First-principles data

compound  symmetry  system  functional  remark  result  experimental value
CdZn2STe2  P3m1  (11-20) surface, 8.5 Å film  PBEsol  -  surface energy per unit area 0.3 J/m²  -
SrNbO3  I4/mcm, #140  neutral Sr monovacancy, 40 atoms per supercell, pure elements as reference  PBEsol  -  formation energy 2.1 eV  -
TaMo2  I4/mmm, #139  Fe replacing Mo, 1 out of 18  HSE06  -  N(E) within ~0.4 eV of E_F 0.401 states/eV per atom; spin polarization near the Fermi level 10.30 %; total magnetization of the cell 1.49 μB; largest local magnetic moment (spin contribution) 3.066 μB  -
(100)-oriented ordered In0.2Al0.8P surface  I-4, #82  8.8 Å thick film  r²SCAN+D3(BJ)-ATM  -  computed bandgap energy 0.8 eV  -
(11-20)-oriented CsScS2 surface  P6_3/mmc, #194  5.7 Å thick film  PET-OMAD-S (machine-learned potential)  -  surface energy per unit area 0.5 J/m²  -
MgSc6SnN8  P-42m, #111  Nb replacing Sn, 1 out of 4  r²SCAN+D3(BJ)-ATM  doubtful: it includes the strain energy of another functional's geometry  ΔE_sub -2.0 eV  -
Ca2ZnNSb  P2_1/m, #11  -  HSE06  -  electron effective mass m* 0.61 mₑ  -
RuIr3O8  R-3, #148  neutral O monovacancy (next to 2 Ir and 1 Ru), 24 atoms per supercell, pure elements as reference  MACE-MPA-0 (machine-learned potential)  -  formation energy 3.6 eV  -
BaH2O7Br2  C2/c, #15  Se replacing O (site 4 of 4), 1 out of 14  r²SCAN  -  ΔE_sub 2.4 eV  -
Ru2NiAg  Cmmm  Cu substituting for Ag, 1 in 9  HSEsol  -  N(E) within ~0.4 eV of E_F 0.778 states/eV per atom  -
(110)-oriented Al2GeS surface  I-42d, #122  3.9 Å thick film  PBEsol  -  VBM depth below vacuum 5.2 eV  -
(10-10)-oriented YbCdSn surface  P-62m, #189  19.4 Å thick film  mBEEF  doubtful: it includes the strain energy of another functional's geometry  surface energy per unit area 0.9 J/m²  -
(100)-oriented Sc2Pt2Ga surface  Immm, #71  6.3 Å thick film  PBEsol  -  N(E) within ~0.2 eV of E_F 0.975 states/eV per atom  -
CsFeS2O8  P-3, #147  neutral O monovacancy (2-fold site), 36 atoms per supercell, pure elements as reference  HSE06  not the ground state  formation energy 2.9 eV  -
CsRbInBiI6  R3, #146  -  mTASK  -  m_h* (harmonic average over directions) 0.109 mₑ  -
ordered Ca2CdAs0.5P0.5Sb  Cm, #8  -  HSE06  -  photon energy at which the absorption coefficient reaches 10 μm⁻¹ 2.154 eV; reflectance at 589 nm 34.31 %; index of refraction at 589 nm 3.777; 589 nm extinction coefficient 0.421; index of refraction at 193 nm 1.179; 193 nm extinction coefficient 1.883  -
LaGeI  P-3m1  neutral Ge interstitial, 24-atom cell, from the pure elements  HSE06+D3(BJ)  doubtful: it includes the strain energy of another functional's geometry  formation energy 2.2 eV  -
RhPtAl2  P4/mmm, #123  -  MACE-MPA-0 (machine-learned potential)  -  compression modulus 201 GPa  -
Pt2Cu  I4/mmm, #139  -  SCAN+rVV10  -  computed bandgap energy 0.0 eV  -
(100)-oriented Sc2S2Se surface  Immm, #71  14.9 Å thick film  LDA  -  computed bandgap energy 1.1 eV  -
Sc3TaCo4  P4/mmm  Ru substituting for Co (8-fold site), 1 in 16  r²SCAN  -  N(E) within ~0.4 eV of E_F 0.445 states/eV per atom; spin polarization near the Fermi level 48.40 %; total magnetization of the cell 8.539 μB; largest local magnetic moment (spin contribution) 1.288 μB  -
CdHgAsBr  Pmma  sheet, 1 layer  HSE06+D3  -  CBM depth below vacuum 3.7 eV  -
NbRu3  I4/mmm, #139  -  r²SCAN  -  computed bandgap energy 0.0 eV  NbRu3 (phase not stated): band gap 0 eV (a metal, no gap)
(11-20)-oriented HgSnBi2 surface  R-3m, #166  8.8 Å thick film  HSE06  -  computed bandgap energy 0.0 eV  -
PtCu4  I4/m  (001) surface, 7.4 Å film  PBEsol  doubtful: the k-mesh, or the interpolation on it, may be too coarse  work function φ 4.9 eV  -
Zr6CN3  C2  -  PET-OMat-S (machine-learned potential)  -  compression modulus 173 GPa  -
(001)-oriented Cu6Zn5Ge surface  P2/m, #10  12.7 Å thick film  vdW-DF3-opt1  -  N(E) within ~0.2 eV of E_F 0.292 states/eV per atom  -
tetragonal calcium titanate  -  -  PBEsol  -  V/N 11 Å3/atom  volume 11.76 Å³/atom (298 K, diffraction)
Ti3Se5Te  P31m, #157  -  vdW-DF-cx  doubtful: it includes the strain energy of another functional's geometry  ΔE_f -1.1 eV per atom  -
Y4AsSe3  Pm-3m, #221  -  OFR2  -  N(E) within ~0.4 eV of E_F 0.438 states/eV per atom  -
Ag2CuZn3  Cmmm, #65  -  r²SCAN  -  unit-cell edge length a 4.246 Å; length of lattice vector b 12.75 Å; lattice constant c 6.436 Å; ρ 9.064 g/cm³; average nearest-neighbor distance ⟨d_NN⟩ 2.589 Å; separation of the closest pair of atoms 2.542 Å  -
MgSc2Au  P4/mmm, #123  Mn replacing Mg, 1 out of 8  PET-OMat-S (machine-learned potential)  -  ΔE_sub 0.2 eV  -